Simulation summary

Ga4TeSeS2 (P3m1), +1.5% biaxial strain in the (0001) plane / rVV10 / out-of-plane strain normal to (0001): -1.110 %
WS2 (P63/mmc), +4.5% uniaxial strain along [1-100] / PBE+D3(BJ) / unit cell dimension a: 3.254 angstrom / c-axis length: 12.06 angstrom / theoretical density: 7.652 g/cc / average nearest-neighbor distance: 2.407 angstrom / minimum distance from W to its nearest neighbors: 2.407 angstrom / largest W–ligand distance in the first coordination shell: 2.444 angstrom; vs measured: unstrained WS2 (2H, P63/mmc): a = 3.154 Å; unstrained WS2 (C7, P63/mmc): density = 7.5 g/cm³
elpasolite YLiCs2Cl6 (Fm-3m) / HSE06@PBE / computed Eg: 6.6 eV; vs measured: band gap = 7.5 eV (estimate from optical spectroscopy)
rock-salt PbSe (Fm-3m) / r2SCAN / V/N: 29 A^3/atom; vs measured: volume = 28.45 Å³/atom (120 K, diffraction)